Compound  Space group  Case  Theory  Theoretical bandgap energy [eV]  experiment
CdCrF6  R-3  -  DFT (LDA)  0.0  -
C12H12Se4  C2/m  external pressure of 4.5 GPa  rev-vdW-DF2  1.3  -
B2FeW2  P4/mbm  +1% [001] uniaxial strain  DFT-PBEsol  0.0  -
Mn3P  Cmcm  -2.4% [010] uniaxial strain, lateral dimensions fixed  DFT-PBEsol  0.0  unstrained Mn3P (I-4): band gap = 0 eV (a metal, no gap)
AgAlSiS4  I-4  -  DFT-PBEsol  2.7  -
MgSc2O  R-3m  -  r²SCAN+rVV10  0.0  -
FeIr3  Cmcm  -  PBEsol+DMFT  0.0  -
B2 AlRh  Pm-3m  +2% biaxial strain parallel to (110), zero out-of-plane strain  HSEsol  0.0  -
In2Ga3Al3As8  P3m1  -  r²SCANh  1.3  -
TiRh  P4/mmm  -1.5% uniaxial strain along [001]  HSE12s  0.0  unstrained TiRh (phase not stated): band gap = 0 eV (a metal, no gap)
C10H12As2  P-1  -  rVV10  2.6  -
K2NiF4-type Ca2GeO4  I4/mmm  biaxially strained by -1.5% in the (001) plane  B1WC  5.0  -
InAl3P2SbAs  Cm  +2% biaxial strain in the (100) plane, other dimensions held  hybrid DFT (HSE06)  1.4  -
β-BMn  -  +1.5% [010] uniaxial strain, lateral dimensions fixed  DFT-PBEsol  0.0  unstrained BMn (Pnma): band gap = 0 eV (a metal, no gap)
CoCr  P4/mmm  -  MS2  0.0  -
cubic NaTaO3  Pm-3m  -  evGW0@r²SCAN  4.1  NaTaO3 (orthorhombic, Pnma): band gap = 4.1 eV (direct)
Hf3Se3Te5Zr  P3m1  -  N12-SX  0.0  -
In2Pd4Zr3  P-3m1  -  hybrid DFT (HSE06)  0.0  -
HfZrNi2Si4  P4mm  -  BEEF-vdW  0.0  -
As2S2Se  R3m  biaxially strained by -0.5% in the (0001) plane  HSE06+D3  1.3  unstrained As2S2Se (amorphous): optical gap = 1.79 eV (298 K, glass; edge at 15% transmission, 0.178 cm thick (absorption about 8 cm-1), optical transmission)
WAs  Cmcm  +3% biaxial strain in the (001) plane  hybrid DFT (HSE06)  0.0  -
Ga2S3  Cm  -  DFT (LDA)  1.2  Ga2S3 (Cc): band gap = 3.2 eV
Ga2GeSe5  Cmcm  -  DFT (LDA)  0.0  -
AlB3P4  R3m  -  DFT (r2SCAN)  0.1  -